Task: estimate the r2SCAN+D3(BJ) result for CI3F (Pnma) (under 1.5 GPa pressure).
Answer: atomic volume 28.6 Å^3/atom

Task: estimate the r2SCAN result for Ag3AsO3 (R3c).
Answer: atomic volume 14.2 Å^3/atom

Task: estimate the BEEF-vdW result for Zr4Ru (R-3m).
Answer: atomic volume 20.7 Å^3/atom

Q: What does r2SCAN+rVV10 give for TaRuFeIn (F-43m)?
A: The atomic volume is 15.0 Å^3/atom.

Q: What does HSE06 give for BeMg3S2Se2 (R3m) ((10-10)-plane biaxial strain: -1.5%)?
A: The atomic volume is 22.0 Å^3/atom.

Q: What does PET-MAD-S 1.6 (machine-learned potential) give for InGaZnO4 (R3m) ((10-10)-plane biaxial strain: +0.5%)?
A: The atomic volume is 11.7 Å^3/atom.

Q: What does PET-OMat-S (machine-learned potential) give for Cd2ZnS2Te (P3m1) (-1.5% uniaxial deformation along [1-100])?
A: The atomic volume is 27.1 Å^3/atom.

Task: estimate the r2SCAN result for CrTi2HfN4 (R3m) (under 4 GPa pressure).
Answer: atomic volume 9.8 Å^3/atom

Task: estimate the vdW-DF3-opt1 result for CoIrAgAl3 (I4/mmm).
Answer: atomic volume 13.8 Å^3/atom

Task: estimate the SG4 result for MgScBi (P4/nmm).
Answer: atomic volume 24.8 Å^3/atom

Q: What does rVV10 give for C9H9ClN2O2 (P-1)?
A: The atomic volume is 9.6 Å^3/atom.
Experiment gives C9H9ClN2O2 (P-1) a volume of 10.20 Å³/atom (298 K, diffraction).

Q: What does PBEsol give for β-ZrSi (Cmcm) (+1.5% uniaxial strain along [100])?
A: The atomic volume is 17.4 Å^3/atom.
As measured, unstrained ZrSi (Cmcm) has a volume of 17.49 Å³/atom (diffraction).

Task: estimate the PBEsol result for TaPt2Ni (I4/mmm) (+1% uniaxial deformation along [001]).
Answer: atomic volume 14.3 Å^3/atom

Q: What does MACE-MPA-0 (machine-learned potential) give for KLiZnO2 (C2/m)?
A: The atomic volume is 13.4 Å^3/atom.

Q: What does PBEsol give for h-TiAl2 ((100)-plane biaxial strain: +0.75%)?
A: The atomic volume is 15.7 Å^3/atom.
Experimentally, unstrained TiAl2 (Cmmm) has a volume of 16.09 Å³/atom (diffraction).

Task: estimate the GAM result for Zn4InPbSi2As8 (Amm2) (+2% uniaxial strain along [010]).
Answer: atomic volume 25.6 Å^3/atom

Task: estimate the PET-OMat-S (machine-learned potential) result for Sr2PtAuGa12 (I4/mmm) ((100)-plane biaxial strain: +2%).
Answer: atomic volume 21.1 Å^3/atom

Task: estimate the rSCAN result for MgTaRuIr (F-43m).
Answer: atomic volume 15.2 Å^3/atom

Task: estimate the PBEsol result for CrGeF4 (C2/c) (remark: not the ground state).
Answer: atomic volume 13.9 Å^3/atom

Q: What does PBEsol give for TiBiO3 (Pm-3m)?
A: The atomic volume is 12.0 Å^3/atom.

Task: estimate the HSE06 result for YGe3 (Cmcm) (under 2 GPa pressure).
Answer: atomic volume 20.0 Å^3/atom

Task: estimate the rSCAN result for PdNiIn2 (P3m1).
Answer: atomic volume 18.3 Å^3/atom

Task: estimate the PBEsol result for Y3GaO6 (Cmc21).
Answer: atomic volume 13.0 Å^3/atom

Q: What does optB88-vdW give for Hf3ZrPd4Ge4 (Pm)?
A: The atomic volume is 17.3 Å^3/atom.